Computed values

r2SCAN run on Cu2PdAuSn2 in P4/nmm, 2 + 2 superlattice finished: density of states within about 0.4 eV of the Fermi level = 0.322 states/eV per atom
MS-PBEl run on orthorhombic RuV5 in Cmmm, orthorhombic (remark: doubtful: it includes the strain energy of another functional's geometry) finished: formation energy = -0.26 eV per atom
PBEsol run on trigonal Ba2H2O2BrCl in P3m1, trigonal, SL with (m, n) = (2, 2) finished: mean electron effective mass = 0.39 electron masses
LDA run on rhombohedral ZnCN2 (zinc cyanamide) in R-3m, rhombohedral finished: volume = 10.2 Å³ per atom [lab value: ZnCN2 (I-42d): volume = 13.16 Å³/atom (293 K, diffraction)]
MACE-MPA-0 (machine-learned potential) run on tetragonal Pd3Pt2Co2Fe in I4mm, tetragonal, SL with (m, n) = (1, 1) finished: bulk modulus = 200 GPa
PBEsol run on hexagonal CuSrP in P-6m2, hexagonal finished: bulk modulus = 75 GPa
LDA run on monoclinic Ni2Co3Fe3 in P2/m, monoclinic, SL with (m, n) = (1, 1) finished: net magnetic moment = 1.55 μB per atom
PBEsol run on orthorhombic PtNiCo4 in Pmn21, orthorhombic, SL with (m, n) = (2, 2) finished: volume = 11.3 Å³ per atom
PBEsol run on tetragonal ZnMgC in P4/nmm, tetragonal, SL with (m, n) = (1, 1) (remark: doubtful) finished: static dielectric constant = 37.4
PBEsol run on rhombohedral MgCd3S4 in R3m, rhombohedral finished: mean electron effective mass = 0.15 electron masses
AM05 run on tetragonal GaFeMn2 in P4/mmm, tetragonal finished: density of states within about 0.4 eV of the Fermi level = 0.929 states/eV per atom, spin polarisation near the Fermi level = 13.89 %, largest spin moment on one atom = 1.925 μB
PBEsol run on orthorhombic Pt3Zn3Ta2 in Pmm2, orthorhombic, SL with (m, n) = (1, 1) finished: density of states within about 0.4 eV of the Fermi level = 0.523 states/eV per atom
WC run on trigonal SrNa2SeS in P3m1, trigonal, SL with (m, n) = (1, 1) (remark: doubtful: it includes the strain energy of another functional's geometry) finished: formation energy = -1.57 eV per atom
evGW0@r2SCAN run on wurtzite GeC in P63mc finished: calculated band gap = 3.29 eV
PBEsol run on orthorhombic SrBaCs2Sb2 in Pmma, orthorhombic, SL with (m, n) = (2, 2) finished: calculated band gap = 1.15 eV
r2SCAN run on tetragonal GaZnRu2Cr in P4/mmm, tetragonal, SL with (m, n) = (1, 1) finished: formation energy = -0.08 eV per atom
r2SCAN+D3(BJ) run on monoclinic ZrSeS in P2/m, monoclinic finished: lattice constant a = 6.042 Å, lattice constant b = 3.725 Å, lattice constant c = 6.448 Å, density = 4.629 g/cm³, mean distance to the nearest neighbour = 2.605 Å, β of the conventional cell = 91.13 °
PBEsol run on tetragonal RuNb5SiGe in P-4m2, tetragonal, SL with (m, n) = (2, 2) finished: formation energy = -0.47 eV per atom
HSE06 run on Fe3Ge in Pm-3n finished: calculated band gap = 0.00 eV
AM05 run on hexagonal Pd6CoZn in P-6m2, hexagonal, SL with (m, n) = (1, 1) finished: density of states within about 0.4 eV of the Fermi level = 1.180 states/eV per atom, spin polarisation near the Fermi level = -37.92 %, largest spin moment on one atom = 2.013 μB
HSE06 run on tetragonal HgBeSi2As4 in I-4, tetragonal finished: lattice constant a = 5.579 Å, lattice constant c = 10.93 Å, density = 5.519 g/cm³, mean distance to the nearest neighbour = 2.351 Å, mean distance from Si to its 4 nearest neighbours = 2.369 Å
r2SCAN run on cubic ScBaN3 in Pm-3m, cubic (remark: doubtful) finished: formation energy = -0.04 eV per atom
PBEsol run on trigonal Zn2CdSb2 in P-3m1, trigonal finished: density of states within about 0.4 eV of the Fermi level = 0.290 states/eV per atom
r2SCAN run on monoclinic Pd2IrFeLa2Sb4 in P21/m, monoclinic, SL with (m, n) = (2, 2) finished: mean distance from Ir to its 5 nearest neighbours = 2.628 Å, mean distance from Fe to its 5 nearest neighbours = 2.517 Å
r2SCAN run on CeS2 in Fm-3m finished: onset of strong absorption (10 per μm) = 1.260 eV, reflectance at 589 nm = 34.56 %, refractive index at 589 nm = 2.810, extinction coefficient at 589 nm = 1.631, refractive index at 193 nm = 2.747, extinction coefficient at 193 nm = 1.556
LDA run on hexagonal Ir2NbTiSiGe in P-6m2, hexagonal, SL with (m, n) = (2, 2) (remark: doubtful: the cell's symmetry or starting geometry may have kept it from a lower structure) finished: formation energy = -0.76 eV per atom
HSE06 run on CoNi3Se4 in P-43m (remark: doubtful) finished: calculated band gap = 0.00 eV
r2SCAN run on SiGeS4 in I-4, 1 + 1 superlattice finished: bulk modulus = 27 GPa
WC run on WPt2Pd2 in C2/m (remark: doubtful: it includes the strain energy of another functional's geometry) finished: formation energy = -0.24 eV per atom
r2SCAN run on Mg2SnGeO6 in C2/m, 1 + 1 superlattice finished: volume = 10.0 Å³ per atom
r2SCAN run on V3Mo3Sn2 in R-3, 2 + 2 superlattice finished: density = 8.954 g/cm³, mean distance to the nearest neighbour = 2.557 Å, lattice constant a = 7.092 Å, lattice constant c = 17.32 Å, mean distance from Mo to its 14 nearest neighbours = 2.918 Å, mean distance from V to its 14 nearest neighbours = 2.905 Å
PBEsol run on orthorhombic AgNiCu2Co2 in Amm2, orthorhombic, SL with (m, n) = (1, 1) finished: formation energy = 0.27 eV per atom